Computed values

Crystal  Symmetry  Case  measured  Theory  V/N [Å^3/atom]
SiO2  Cmcm  -  SiO2 (P3221): volume = 12.55 Å³/atom (diffraction)  r2SCAN  19
S3 Se1 Ti1 Zr1  No. 156  -1% uniaxial strain parallel to [11-20]  -  r²SCAN+D3(BJ)  21
HfTiN2  P-3m1  -  -  PET-OMat-S (machine-learned potential)  11
ordered In0.75Ga0.25Se  No. 156  +1% uniaxial strain parallel to [1-100]  -  PBE+D3(BJ)  28